DFT (PBEsol) predicts that Fe₃MnSi₄ in R3 (remark: doubtful: the smearing may have much effect on the result) has a largest on-site spin moment of 0.516 μ_B.

DFT (PBEsol) predicts that UAuCu4 in F-43m (+2.4% uniaxial strain along [001]) (remark: not the ground state; doubtful: a reported test of magnetic order or of stability may not show what is said of it) has a largest on-site spin moment of 1.379 μ_B.

mTASK gives C₈H₂₀AsLiO₄ in C2/c (at 12 GPa) a largest on-site spin moment of 0.848 μ_B.

CAM-B3LYP predicts that InMoMg₂O₆ in R3 has a largest on-site spin moment of 0.888 μ_B.

hybrid DFT (HSE06) gives VMgO₃ in Cmcm (-3% biaxial strain in the (010) plane, other dimensions held) a largest on-site spin moment of 0.706 μ_B and a median of the energy distribution of optical transitions of 10.13 eV.

HSEsol predicts that TaRuPb₂O₆ in P4/mmm (at 5 GPa) has a largest on-site spin moment of 0.767 μ_B.

When IrZnLa2O6 (monoclinic double perovskite, P21/c) at ambient pressure is measured, the ordered moment is 0.87 μB (for Ir, 1.8 K, neutron powder diffraction). DFT (r2SCAN) predicts that double perovskite IrZnLa₂O₆ (at 5 GPa) has a largest on-site spin moment of 0.635 μ_B.

HSE06+D3(BJ) predicts that NbVI6 in P-31m (+1.5% uniaxial strain along [11-20]) has a largest on-site spin moment of 2.552 μ_B.

hybrid DFT (HSE06) gives AuCu3-type Al₃Pu (+3% biaxial strain in the (001) plane) (remark: doubtful: the result may have an error that comes from the set-up or the analysis) a largest on-site spin moment of 5.085 μ_B.

Experimentally, MnBaSb2 (I4/mmm) has an ordered moment of 3.95 μB (for Mn, at 4 K, by neutron diffraction, on a single crystal). DFT (LDA) predicts that MnBaSb₂ in P4/nmm (on the lattice of SrMnSb2) has a largest on-site spin moment of 3.204 μ_B.

DFT (r2SCAN) predicts that CrPbF₆ in I4/mmm (on the lattice of PbMoF6) (remark: doubtful) has a largest on-site spin moment of 1.778 μ_B.

vdW-DF-C09 predicts that TiMg₂PN₄ in Fmm2 has a largest on-site spin moment of 0.517 μ_B.